r2SCAN+rVV10 run on rhombohedral LuOCl in #166 finished: formation energy = -3.46 eV per atom; vs expt.: formation enthalpy = -981 kJ/mol (powder, 298 K, oxide melt drop solution calorimetry)
r²SCAN run on monoclinic Tl2ZnI4 in #4 finished: volume = 41.0 Å³ per atom; vs expt.: volume = 38.66 Å³/atom (diffraction)
r2SCAN, from the optical spectrum run on trigonal GeAsTe in #156 finished: plasma energy of the free electrons = 9.31 eV
PBEsol, Reuss's bound at 300 K run on Hf3AlN in Cmcm finished: Reuss bulk modulus at 300 K by PBEsol = 155 GPa; vs expt.: Hf3AlN (phase not stated): bulk modulus = 149 GPa (ceramic)
r²SCAN run on orthorhombic ZrSn2O6 in #58 finished: energy above competing phases = 27 meV/atom
r2SCAN+rVV10 run on InNb2S4 in R-3m finished: volume = 19.9 Å³ per atom
r2SCAN+rVV10 run on tetragonal KAlHF3 in #100 finished: volume = 12.6 Å³ per atom
r2SCAN+rVV10 run on rhombohedral Bi2Sb2Te3 in #166 finished: volume = 33.6 Å³ per atom
optB86b-vdW run on tetradymite-type Sb2Te2Se finished: density = 6.23 g/cm³, energy above competing phases = -16 meV/atom, states at Fermi level = 0.00 per eV per atom
r²SCAN run on trigonal Li2ZnTeSe in #156 finished: formation energy = -1.05 eV per atom
r2SCAN+rVV10 run on trigonal MgTeCl6 in #162 finished: formation energy = -1.33 eV per atom
r2SCAN+rVV10 run on Ba3Al2Te6 in C2/c finished: density = 5.04 g/cm³, energy above competing phases = 28 meV/atom, cohesive energy = 4.07 eV/atom
r²SCAN run on orthorhombic Rb2ZrO3 in #36 finished: density = 4.39 g/cm³, energy above competing phases = -48 meV/atom, cohesive energy = 5.28 eV/atom
r2SCAN, static, by perturbation theory run on rhombohedral NbSeCl in #160 finished: powder-averaged static d = 81.80 pm/V, largest static d for like polarisations = 126.62 pm/V
G0W0 with spin-orbit coupling run on tetragonal BaTe2 in #140 finished: computed band gap = 1.52 eV
r2SCAN, of the electrons alone, at long wavelengths run on orthorhombic BiSI in #62 finished: birefringence = 0.493, refractive index = 2.725